InB2Sb2As (Imm2) by DFT-PBEsol -> incompressibility 84 GPa
PdPtFe (Imm2) by EAM (force field) -> incompressibility 236 GPa
B2 cobalt monosilicide, in the unit cell of CoAl by CHGNet 0.3.0 (machine-learned potential) -> incompressibility 136 GPa [experiment: unstrained CoSi (P213): bulk modulus = 207 GPa]
Pt2Pd2GeSn (Pmmm) by SevenNet-l3i5 (machine-learned potential) -> incompressibility 120 GPa
O3-lithium cobalt dioxide by DFT-PBEsol -> incompressibility 158 GPa [experiment: bulk modulus = 149.2 GPa]
InAlO3 (R3m) by DFT-PBE -> incompressibility 182 GPa
Ga2InAg3C3 (P-62m) by PET-MAD-S 1.6 (machine-learned potential) -> incompressibility 107 GPa
diindium pentatelluride (I4/m) by PET-MAD-S 1.6 (machine-learned potential) -> incompressibility 16 GPa